DFT results

| compound | symmetry | system | method | result | observed |
|---|---|---|---|---|---|
| ordered In0.5Ga0.5S | #156 | - | rev-vdW-DF2 | m_h* (harmonic average over directions) 0.282 mₑ; G_H 18.68 GPa; polycrystalline Young's modulus (Hill) 46.62 GPa; single-crystal elastic constant C11 87.16 GPa; single-crystal elastic constant C12 26.42 GPa | - |
| Mg4FeSTe4 | #82 | - | PET-OMat-S (machine-learned potential) | ΔH_f -0.73 eV atom⁻¹ | - |
| TiMoReS6 | P3m1 | - | HISS | largest single-site spin moment (m_max) 0.636 μB | - |
| InSe2 | P-3m1 | - | rev-vdW-DF2 | density of states within about 0.2 eV of the Fermi energy 0.653 states/eV per atom; ⟨v_F⟩ 5.892 10⁵ m/s | - |
| Ag4In3 | I4/mmm | - | r2SCAN | volume 20.1 Å³ per atom | - |
| Ge2H12B2N2 | #14 | - | MS-PBEl | CBM effective mass 0.74 mₑ | - |
| KInSe | Cmcm | - | MVS | m_h* (harmonic average over directions) 0.200 mₑ | - |
| Be2Ge2P3Sb | #5 | - | PBEsol | volume 19.0 Å³ per atom | - |
| Ti2WAl3 | Cmmm | - | HSE06 | density of states within about 0.2 eV of the Fermi energy 0.520 states/eV per atom | - |
| zinc selenide (ZnSe) | #160 | - | PBEsol | volume 22.4 Å³ per atom | ZnSe (F-43m): volume = 22.55 Å³/atom (diffraction) |
| In4AlAs4Sb | #44 | - | PBEsol | cell parameter a 4.313 Å; unit cell dimension b 4.315 Å; lattice parameter c 30.35 Å; density 5.337 g/cm3; average nearest-neighbor distance ⟨d_NN⟩ 2.613 Å | - |
| K2CuC2O6 | #43 | P = 6 GPa | HSE06 | largest single-site spin moment (m_max) 0.746 μB | - |